First-principles data

La3Ga5HfO14 (space group P321), at 300 K | r2SCAN | cubic forces at classical thermal displacements percent of harmonic: 16 | four phonon percent of heat carrying phonons scattering: 18 | tunnelling percent of conductivity: 38
BiK2MoO8P (space group Ibca) | r2SCAN (remark: without LO-TO splitting) | top optical phonon: 1120 cm-1
Ruddlesden-Popper Ba2O4Zr | r2SCAN | band gap's slope at 300 K: -0.39 meV/K | band gap's zero point shift: -431 meV | band gap's shift at 300 K: -483 meV | band gap's change from 0 to 300 K: -52 meV | mean electronic permittivity: 4.20
melilite-type O7Si2Sr2Zn, calculated at 600 K | r2SCAN | lattice thermal conductivity: 1.4 W/(m K) | isotopically pure lattice thermal conductivity: 1.4 W/(m K) | lattice thermal conductivity in 100 nm grains: 1.3 W/(m K) | lattice thermal diffusivity: 0.54 mm²/s | isochoric heat capacity: 2.68 MJ/(m³ K) | heat capacity weighted anharmonic linewidth percent of frequency: 6.9
Pt4Sb4Zr3 (space group I-42m), p-type carriers | r²SCAN + SOC (remark: The undoped crystal's own electrons and holes change the coefficient by 10 μV/K or more up to 10¹⁸ per cm³ at 900 K, and the second set's often at heavier doping and lower temperature too. Those values hang on the gap, and on giving electrons and holes the same relaxation time. HSE06 gives these bands a gap of 1.31 eV) | Seebeck coefficient at 600 K (doping 1e+18 per cm³): 660 μV/K | Seebeck coefficient at 600 K (doping 1e+19 per cm³): 463 μV/K | Seebeck coefficient at 600 K (doping 1e+20 per cm³): 274 μV/K | Seebeck coefficient at 600 K (doping 1e+21 per cm³): 110 μV/K
famatinite Cu3S4Sb (space group I-42m), calculated at 300 K | r2SCAN | lattice thermal conductivity (a): 7.1 W/(m K) | lattice thermal conductivity (b): 7.1 W/(m K) | lattice thermal conductivity (c): 6.1 W/(m K); vs observed: thermal conductivity = 2.7 W/(m K) (300 K), thermal conductivity = 2.7 W/(m K) (famatinite, 300 K)
AlCr2S6V (space group R3) | r2SCAN | spontaneous polarisation: 75.5 μC/cm² | switching barrier upper bound: 258 meV/atom | polar well depth upper bound: 258 meV/atom | ideal switching field upper bound: 57.6 MV/cm | non-polar reference's energy above the crystal: 258 meV/atom
Ca3Ga2N4 (space group C2/c), calculated at 600 K | r2SCAN | frequency below which heat is carried in 100 nm grains (50%): 78 cm-1 | frequency below which heat is carried in 100 nm grains (90%): 283 cm-1